Calculated properties

orthorhombic B2AlSb3 [Imm2, No. 44] was studied in DFT-PBEsol, where its lowest q = 0 optical phonon frequency ν_opt (minus sign if imaginary) equals 54.14 cm-1.

Within DFT-PBE, rock-salt CaS [Fm-3m] is found to have a mean electronic dielectric constant ε_∞ of 5.024, a polarization-averaged long-wavelength refractive index of 2.241 and an optical birefringence (extraordinary minus ordinary) of 0.000.

cubic CaMoO3 was studied in DFT-r2SCAN, where its volume per atom equals 12.2 A^3/atom. Experiment gives CaMoO3 (Pnma) a volume of 11.84 Å³/atom (diffraction).

rhombohedral Sr3PdMnO6 [R-3c, No. 167] was studied in PBE+U, where its magnetization M equals 0.00 μB per atom.

trigonal Hf5S2Se8 [P3m1, No. 156] was studied in PBE+D3(BJ), where its cell parameter a equals 3.694 Å, its unit-cell parameter c equals 30.07 Å, its crystallographic density D_x equals 7.423 g cm⁻³ and its average nearest-neighbor distance equals 2.632 Å.

Within DFT-PBEsol, rutile ZnF2 is found to have a volume per atom of 11.6 A^3/atom. In experiments on it, the volume is 11.56 Å³/atom (diffraction).

rhombohedral PbCdSSe [R3m, No. 160] was studied in PET-OMAD-S (machine-learned potential), where its elastic stiffness coefficient c11 equals 48.88 GPa, its elastic stiffness coefficient c12 equals 34.10 GPa, its elastic stiffness coefficient c13 equals 27.54 GPa, its elastic stiffness coefficient c33 equals 60.25 GPa and its elastic stiffness coefficient c44 equals -17.27 GPa.

monoclinic HfVO4 [P21, No. 4] (+3% isotropic strain within the (010) plane) was studied in DFT-PBE (remark: doubtful), where its strain energy per atom equals 13.60 meV atom⁻¹.